Calculated properties

We ran LDA on PbO2 in Pnnm (at 4.5 GPa) (remark: without LO-TO splitting) and found that its highest Γ-point phonon frequency is 679 1/cm. When PbO2 (P42/mnm) at ambient pressure is measured, the highest zone-centre phonon is 653 cm⁻¹ (Raman). When HfGeSe in P4/nmm is calculated with PET-OMAD-S (machine-learned potential) (remark: without LO-TO splitting), the highest Γ-point phonon frequency is 212 1/cm.